Co4TmB(10-11) slab [P6/mmm], terminated by half a layer of Tm over Co | r2SCAN meta-GGA | work function Φ: 3.91 eV
Zn2CuLa(001) slab [Cmcm], terminated by half a layer of Zn over Zn | r2SCAN meta-GGA | work function Φ: 3.95 eV
TaTi4C4(101) slab [I4/m], terminated by Ti over C and Ti | r2SCAN meta-GGA | work function Φ: 3.22 eV
Ni3MgC(100) slab [Pm-3m], terminated by Ni2C over MgNi | r2SCAN meta-GGA | work function Φ: 5.31 eV
Co2TiB4(011) slab [Immm], terminated by half a layer of Ti over Co | r2SCAN meta-GGA | work function Φ: 4.08 eV
Ti2GeSi [Amm2], (100) surface, ending in TiSi over TiGe | r2SCAN meta-GGA | work function Φ: 3.96 eV
Sn3InIr2Ba2(010) slab [Cm], terminated by Sn3InIr2Ba2 over Sn3InIr2Ba2 | r2SCAN meta-GGA | work function Φ: 3.73 eV
La2Rh3Ir [R-3m], (0001) surface, ending in La over 3 Rh | r2SCAN meta-GGA | work function Φ: 2.00 eV
Ga2MgSc2(100) slab [P4/mbm], terminated by half a layer of Mg over Ga | r2SCAN meta-GGA | work function Φ: 3.87 eV
Nb5Si3 (pentaniobium trisilicide) [I4/mcm], (001) facet, terminated by 2 Nb over NbSi2 | r2SCAN meta-GGA | work function Φ: 3.87 eV
Mn4Al13Si4 [F-43m], (100) surface, ending in 2 Si over 2 Mn | r2SCAN meta-GGA | work function Φ: 4.69 eV
Pt2PbO4(001) slab [P-1], terminated by Pt over Pb | r2SCAN meta-GGA | work function Φ: 4.13 eV
Cr2Y2Si2C(100) slab [C2/m], terminated by half a layer of Y over C | r2SCAN meta-GGA | work function Φ: 3.01 eV
Sn3HgSbP(10-1) slab [P21/m], terminated by Hg over Sn and SnSb | r2SCAN+rVV10 | work function Φ: 4.30 eV
Al5Co6Sc(021) slab [Cmmm], terminated by Sc over Co | r2SCAN meta-GGA | work function Φ: 3.23 eV
Sc5SeS5(001) slab [C2/m], terminated by half a layer of S over Sc, S and Sc | r2SCAN meta-GGA | work function Φ: 3.82 eV
Ga7MgSr2(001) slab [P-4m2], terminated by half a layer of Sr over Ga | r2SCAN meta-GGA | work function Φ: 2.89 eV
face-centered cubic samarium(110) slab, terminated by Sm over Sm | r2SCAN meta-GGA | work function Φ: 2.96 eV; vs measured: Sm (rhombohedral, R-3m): work function 2.7 eV
CaCu4P2 [P42/mnm], (110) surface, ending in Ca2P2 over 2 Cu | r2SCAN meta-GGA | work function Φ: 3.05 eV
Ga12NiLa2(100) slab [P4/nbm], terminated by La2NiGa4 over 2 Ga | r2SCAN meta-GGA | work function Φ: 3.79 eV
ThRhGa [P-62m], (0001) surface, ending in Rh2Ga3 over Th3Rh | r2SCAN meta-GGA | work function Φ: 4.29 eV
AlZn3Ni2La2(100) slab [Cm], terminated by La over 2 Zn | r2SCAN meta-GGA | work function Φ: 2.33 eV
Cu3SiO4(114) slab [I-42m], terminated by 2 O over CuSiO | r2SCAN meta-GGA | work function Φ: 6.10 eV
BaAgZn [P-6m2], (10-11) surface, ending in Ag over Ba | r2SCAN meta-GGA | work function Φ: 2.70 eV
Ag2TeSe3(001) slab [Cc], terminated by Se over Ag2Te | r2SCAN+rVV10 | work function Φ: 4.93 eV
Ir3LaGe2(10-10) slab [P6/mmm], terminated by LaIr over Ge | r2SCAN meta-GGA | work function Φ: 3.93 eV
IrRu2V(01-1) slab [P1], terminated by VRu over 2 Ru | r2SCAN meta-GGA | work function Φ: 4.91 eV
MnP-type IrSi [Pnma], (100) surface, ending in half a plane of Ir over Si | r2SCAN meta-GGA | work function Φ: 4.12 eV; vs measured: IrSi (Pnma): work function 5.08 eV (photoemission in UHV)
Ba3GeO(010) slab [Pnma], terminated by half a layer of Ba over O | r2SCAN+rVV10 | work function Φ: 1.93 eV
YRh3C [Pm-3m], (111) surface, ending in half a plane of C over YRh3 | r2SCAN meta-GGA | work function Φ: 4.45 eV
DyIrIn [P-62m], (11-21) surface, ending in 2 Ir over 2 Dy | r2SCAN meta-GGA | work function Φ: 3.77 eV
Pt3Ni(100) slab [P4/mmm], terminated by 2 Pt over NiPt | r2SCAN meta-GGA | work function Φ: 5.07 eV